Calculated properties

r²SCAN+U predicts that monoclinic KAgCrF6 (space group P2/m) has a mass density of 3.72 g/cc and a signed distance to the hull of all other phases (positive above) of 50 meV per atom.
DFT-HSE06 predicts that TlAcSe2 (space group Fm-3m) has a calculated smallest valence-to-conduction band separation at the same k-point of 2.23 eV.
r²SCAN+rVV10 gives TlH2PO4 (space group P21) a cell volume per atom of 12.6 Å^3/atom. As measured, TlH2PO4 (P21/c) has a volume of 13.16 Å³/atom (diffraction).
r²SCAN+D4 gives triclinic (S4)(AsF6)2 (space group P-1) a mass density of 3.21 g/cc and a signed distance to the hull of all other phases (positive above) of -4 meV per atom.
r²SCAN+rVV10 predicts that Mg2In2Se5 (space group P-3m1) has a cell volume per atom of 25.5 Å^3/atom.
DFT-HSE06 gives trigonal Na2La2ZnO5 (space group P3m1) a calculated smallest valence-to-conduction band separation at the same k-point of 3.56 eV, a mass density of 5.06 g/cc and a signed distance to the hull of all other phases (positive above) of 103 meV per atom.
r²SCAN+rVV10 gives rhombohedral TlLuS2 (space group R-3m) a calculated smallest valence-to-conduction band separation at the same k-point of 2.87 eV.
DFT-r2SCAN gives Co3Al3Cr2O12 (space group R3) a net spin moment of 0.00 μ_B/atom.